Computed values

We ran r2SCAN meta-GGA on orthorhombic BaMn2S3 (Cmcm, orthorhombic) and found that its enthalpy of formation is -1.5 eV/atom.
When BiCu3Mn4O12 (Im-3) is calculated with r2SCAN meta-GGA, the enthalpy of formation is -1.6 eV/atom.
When tetragonal Li2SrSi2 (I4/mmm, tetragonal) is calculated with DFT (PBE), the enthalpy of formation is -0.3 eV/atom.
We ran DFT (PBE) on orthorhombic Tl2SrO2F4 (Ccce, orthorhombic) and found that its enthalpy of formation is -2.1 eV/atom.
When tetragonal Mn3Pt4 (I4/mmm, tetragonal) is calculated with DFT (PBE), the enthalpy of formation is -0.4 eV/atom.
We ran r2SCAN meta-GGA on tetragonal MgZrNi2Bi2 (P-4m2, tetragonal) and found that its enthalpy of formation is -0.4 eV/atom.
We ran PBE0 on tetragonal Rb3SiF7 (P4/mbm, tetragonal) and found that its enthalpy of formation is -3.2 eV/atom.
We ran r²SCAN+rVV10 on Ni2NbSe3 (P21/m) and found that its enthalpy of formation is -0.6 eV/atom.
We ran r2SCAN meta-GGA on Na2Cu2RuO6 (C2/m) and found that its enthalpy of formation is -1.2 eV/atom.
When chalcopyrite LiInTe2 (I-42d) is calculated with HSEsol, the enthalpy of formation is -0.7 eV/atom.
When orthorhombic LuPdAl (Pnma, orthorhombic) is calculated with r2SCAN meta-GGA, the enthalpy of formation is -0.9 eV/atom.
When rhombohedral LiLuTe2 (R-3m, rhombohedral) is calculated with r²SCAN+rVV10, the enthalpy of formation is -1.4 eV/atom.
When chalcopyrite MgSiP2 (I-42d, tetragonal) is calculated with DFT (PBE), the enthalpy of formation is -0.4 eV/atom.
We ran r2SCAN meta-GGA on orthorhombic NaTaO3 (Pnma, orthorhombic) and found that its enthalpy of formation is -2.9 eV/atom. Experiment gives it a formation enthalpy of -1378 kJ/mol (orthorhombic perovskite, powder, 298 K, oxide melt solution calorimetry with thermochemical cycle).
We ran r2SCAN meta-GGA on CuCr2S3Cl (R-3m) and found that its enthalpy of formation is -1.0 eV/atom.
We ran DFT (PBE) on hexagonal Mn3Fe9B2P4 (P-62m, hexagonal) and found that its enthalpy of formation is -0.4 eV/atom.
When maricite-type NaNiPO4 is calculated with r2SCAN meta-GGA, the enthalpy of formation is -2.1 eV/atom.
When rhombohedral Cs2KAcI6 (R3, rhombohedral) is calculated with r²SCAN+rVV10, the enthalpy of formation is -1.8 eV/atom.
When alpha-CsPbI3 is calculated with DFT (PBE), the enthalpy of formation is -1.0 eV/atom. Experimentally, CsPbI3 (Pnma) has a formation enthalpy of -538.9 kJ/mol (solution calorimetry in DMSO).
When rhombohedral La2Bi4Te7F4 (R-3m, rhombohedral) is calculated with r²SCAN+rVV10, the enthalpy of formation is -1.8 eV/atom.
When SrMn2O4 (Ama2) is calculated with r²SCAN+U+rVV10, the enthalpy of formation is -2.4 eV/atom.
We ran r2SCAN meta-GGA on Heusler Pd2TiAl (Fm-3m) and found that its enthalpy of formation is -0.8 eV/atom.
When orthorhombic Bi4Se3S3 (Pmc21, orthorhombic) is calculated with r²SCAN+D4, the enthalpy of formation is -0.4 eV/atom.
When tetragonal Li2MnOS (P4/mmm, tetragonal) is calculated with r2SCAN meta-GGA, the enthalpy of formation is -1.7 eV/atom.